Crystal & Space group & Case & expt. & Theory & Remark & Result \\
\hline
S3 Se1 Sn1 Ti1 & - & V$_\text{Sn}^{0}$ in a sheet, 36-site supercell & - & DFT-r2SCAN & - & computed largest eigenvalue gap in the neighborhood of the Fermi level 0.434 eV; computed energy separation between the highest filled and lowest empty states 0.434 eV \\
monoclinic strontium tungstate & #15 & Zr$_\text{Sr}$, sublattice concentration 1/4 & - & PBEsol+SOC & doubtful: the moment doesn't fit the electron count, so bands are partly filled on this k-mesh & computed largest eigenvalue gap in the neighborhood of the Fermi level 2.922 eV; computed energy separation between the highest filled and lowest empty states 0.000 eV \\
spinel magnesium orthogermanate & - & S$_\text{O}$, sublattice concentration 1/32 & Mg2GeO4 (spinel, Fd-3m): optical gap 5.1 eV (film, spectroscopic ellipsometry) & DFT-HSE06 & - & computed largest eigenvalue gap in the neighborhood of the Fermi level 3.855 eV; computed energy separation between the highest filled and lowest empty states 3.855 eV \\
monoclinic Li6 S2 Se1 & #12 & P$_\text{S}$, sublattice concentration 1/8 & - & DFT-r2SCAN & - & computed largest eigenvalue gap in the neighborhood of the Fermi level 2.301 eV; computed energy separation between the highest filled and lowest empty states 0.596 eV \\
orthorhombic beryllium silicon nitride & - & Be$_\text{Si}^{0}$, 32-site supercell & - & DFT-HSE06 & doubtful: the moment doesn't fit the electron count, so bands are partly filled on this k-mesh & computed largest eigenvalue gap in the neighborhood of the Fermi level 4.837 eV; computed energy separation between the highest filled and lowest empty states 0.000 eV; net spin magnetization integrated over the cell 0.501 Bohr magnetons; maximum spin magnetic moment on a single atom 0.416 Bohr magnetons \\
cubic Au1 Cl3 K4 & #221 & - & - & DFT-HSE06 & - & computed largest eigenvalue gap in the neighborhood of the Fermi level 4.429 eV; computed energy separation between the highest filled and lowest empty states 4.429 eV \\
kesterite-type CZTS & - & Bi$_\text{Zn}$, sublattice concentration 1/4 & - & DFT-HSE06 & - & computed largest eigenvalue gap in the neighborhood of the Fermi level 1.159 eV; computed energy separation between the highest filled and lowest empty states 0.000 eV \\
tetragonal Ca1 O4 Ru1 & #80 & V$_\text{Ca}^{0}$, 24-site supercell & - & DFT-HSE06 & - & computed largest eigenvalue gap in the neighborhood of the Fermi level 0.637 eV; computed energy separation between the highest filled and lowest empty states 0.189 eV; net spin magnetization integrated over the cell 0.000 Bohr magnetons; maximum spin magnetic moment on a single atom 1.102 Bohr magnetons \\
trigonal S8 Sn3 Zr1 & #156 & - & - & N12-SX & - & computed largest eigenvalue gap in the neighborhood of the Fermi level 1.994 eV; computed energy separation between the highest filled and lowest empty states 1.994 eV \\
AgAlO2 & Pna21 & P substituting for O (3-fold site), 1 in 16 & undoped AgAlO2 (orthorhombic β, Pna21): band gap 2.95 eV & DFT-HSE06 & - & computed largest eigenvalue gap in the neighborhood of the Fermi level 0.932 eV; computed energy separation between the highest filled and lowest empty states 0.932 eV; net spin magnetization integrated over the cell 1 Bohr magnetons; maximum spin magnetic moment on a single atom 0.295 Bohr magnetons \\
monoclinic Ba2 La1 O6 Ta1 & #12 & In$_\text{Ta}$, sublattice concentration 1/4 & - & DFT-HSE06 & doubtful: a hybrid seldom loses a moment, so this one has probably kept a false state from its start & computed largest eigenvalue gap in the neighborhood of the Fermi level 4.637 eV; computed energy separation between the highest filled and lowest empty states 0.000 eV; net spin magnetization integrated over the cell 0.001 Bohr magnetons; maximum spin magnetic moment on a single atom 0.027 Bohr magnetons \\
trigonal silicon carbide & #156 & Se$_\text{C}$ (site 5 of 5), sublattice concentration 1/20 & undoped SiC (4H, P63mc): band gap 3.2 eV (298 K) & DFT-HSE06 & - & computed largest eigenvalue gap in the neighborhood of the Fermi level 1.005 eV; computed energy separation between the highest filled and lowest empty states 1.005 eV \\
orthorhombic Ag1 La1 Se3 Sr1 & #63 & V$_\text{Se}^{0}$ (5-fold site), 36-site supercell & - & DFT-HSE06 & - & computed largest eigenvalue gap in the neighborhood of the Fermi level 1.214 eV; computed energy separation between the highest filled and lowest empty states 1.214 eV \\
chalcopyrite cadmium silicon phosphide & - & Cu$_\text{Cd}$, sublattice concentration 1/8 & undoped CdSiP2 (chalcopyrite, I-42d): band gap 2.2 eV (0 K) & AK13 & - & computed largest eigenvalue gap in the neighborhood of the Fermi level 2.191 eV; computed energy separation between the highest filled and lowest empty states 0.000 eV \\
paraguanajuatite (bismuth selenide) & - & Sc$_\text{Bi}$, sublattice concentration 1/14 & undoped Bi2Se3 (tetradymite, R-3m): band gap 0.27 eV (298 K) & GW (G0W0@r2SCAN) & - & computed largest eigenvalue gap in the neighborhood of the Fermi level 1.033 eV; computed energy separation between the highest filled and lowest empty states 1.033 eV \\
orthorhombic strontium stannate & #74 & Ir$_\text{Sn}$, sublattice concentration 1/6 & undoped SrSnO3 (Pnma): band gap 4.16 eV & PBE0 & doubtful & computed largest eigenvalue gap in the neighborhood of the Fermi level 2.387 eV; computed energy separation between the highest filled and lowest empty states 2.387 eV \\
monoclinic titanium trisulfide & #11 & Ru$_\text{Ti}$, sublattice concentration 1/8 & undoped TiS3 (P21/m): band gap 0.9 eV (77 K, photocurrent spectroscopy) & DD-RSH-CAM & - & computed largest eigenvalue gap in the neighborhood of the Fermi level 1.539 eV; computed energy separation between the highest filled and lowest empty states 1.539 eV \\
monoclinic Pt3 S4 Se4 Sn1 & #8 & V$_\text{Se}^{0}$ (site 4 of 4), 36-site supercell & - & HSE06+D3(BJ) & - & computed largest eigenvalue gap in the neighborhood of the Fermi level 0.399 eV; computed energy separation between the highest filled and lowest empty states 0.399 eV \\
Sc7GaN8 & C2/m & neutral H interstitial, 32-atom cell & - & DFT-HSE06 & - & computed largest eigenvalue gap in the neighborhood of the Fermi level 1.142 eV; computed energy separation between the highest filled and lowest empty states 0.000 eV \\
tetragonal Ag2 Si1 Te4 Zn1 & #82 & Sb$_\text{Si}$, dopant: Sb, 20% & - & DFT-HSE06 & - & computed largest eigenvalue gap in the neighborhood of the Fermi level 0.512 eV; net spin magnetization integrated over the cell 1 Bohr magnetons; maximum spin magnetic moment on a single atom 0.118 Bohr magnetons \\
CdZn5O6 & C222 & neutral O vacancy (next to 1 Cd and 3 Zn), 24-atom cell & - & r2SCAN0 & - & computed largest eigenvalue gap in the neighborhood of the Fermi level 3.079 eV; computed energy separation between the highest filled and lowest empty states 3.079 eV \\
rhombohedral Hf1 Ni1 Si1 & #166 & Hf$_\text{Ni}^{0}$ (7-fold site), 36-site supercell & - & r2SCAN0 & doubtful & computed largest eigenvalue gap in the neighborhood of the Fermi level 0.894 eV; computed energy separation between the highest filled and lowest empty states 0.894 eV \\
tetragonal Ga1 In1 P1 Sb1 & #115 & - & - & r2SCAN0 & - & computed largest eigenvalue gap in the neighborhood of the Fermi level 1.207 eV; computed energy separation between the highest filled and lowest empty states 1.207 eV \\
β-arsenic telluride & - & Ta$_\text{As}$, sublattice concentration 1/14 & undoped As2Te3 (amorphous): optical gap 0.83 eV (300 K, liquid quenched) & rVV10 & doubtful: the moment doesn't fit the electron count, so bands are partly filled on this k-mesh & computed largest eigenvalue gap in the neighborhood of the Fermi level 0.287 eV; computed energy separation between the highest filled and lowest empty states 0.000 eV \\
tetragonal zirconium silicate & #141 & Be$_\text{Si}$, dopant: Be, 25% & undoped ZrSiO4 (I41/amd): band gap 7.1 eV (estimate from synchrotron-excited luminescence spectra) & HISS & - & computed largest eigenvalue gap in the neighborhood of the Fermi level 4.717 eV; computed energy separation between the highest filled and lowest empty states 0.544 eV; net spin magnetization integrated over the cell 2 Bohr magnetons; maximum spin magnetic moment on a single atom 0.405 Bohr magnetons \\
monoclinic F5 O1 Sn2 & #12 & N$_\text{O}$, sublattice concentration 1/4 & - & DFT-PBEsol & - & computed largest eigenvalue gap in the neighborhood of the Fermi level 1.606 eV; computed energy separation between the highest filled and lowest empty states 0.000 eV \\
rhombohedral Al1 Bi2 La1 O6 & #146 & La$_\text{Bi}^{0}$ (site 1 of 2), 30-site supercell & - & B3LYP & - & computed largest eigenvalue gap in the neighborhood of the Fermi level 4.164 eV; computed energy separation between the highest filled and lowest empty states 4.164 eV \\
monoclinic Cd3 S4 Te1 Zn2 & #5 & - & - & DFT-HSE06 & - & computed largest eigenvalue gap in the neighborhood of the Fermi level 1.259 eV; computed energy separation between the highest filled and lowest empty states 1.259 eV \\
MgP2H10O10 & P-1 & Sb substituting for P, 1 in 4 & - & r2SCAN+D3(BJ) & doubtful: the cell isn't fully relaxed & computed largest eigenvalue gap in the neighborhood of the Fermi level 4.419 eV; computed energy separation between the highest filled and lowest empty states 4.419 eV \\
rhombohedral Pb7 S6 Se1 & #148 & S$_\text{Pb}^{0}$ (next to 5 S and 1 Se), 28-site supercell & - & r2SCAN0 & - & computed largest eigenvalue gap in the neighborhood of the Fermi level 1.798 eV; computed energy separation between the highest filled and lowest empty states 1.798 eV \\
InGa2Al4N7 & R3m & neutral N vacancy (site 2 of 7), 42-atom cell & - & TASK & - & computed largest eigenvalue gap in the neighborhood of the Fermi level 2.145 eV; computed energy separation between the highest filled and lowest empty states 0.000 eV \\
triclinic Cu2 Hf1 Se3 & #2 & P$_\text{Se}$ (next to 3 Cu and 3 Hf), sublattice concentration 1/12 & - & DFT-HSE06 & - & computed largest eigenvalue gap in the neighborhood of the Fermi level 0.773 eV; computed energy separation between the highest filled and lowest empty states 0.000 eV \\